Simulation summary

Calculations on MgGa2Se4 [#166] (using the MgAl2Se4 cell parameters) with vdW-DF3-opt2 yield a calculated lowest direct bandgap of 0.175 eV. Measurements on unstrained MgGa2Se4 (R-3m) find a band gap of 2.2 eV (290 K, optical absorption).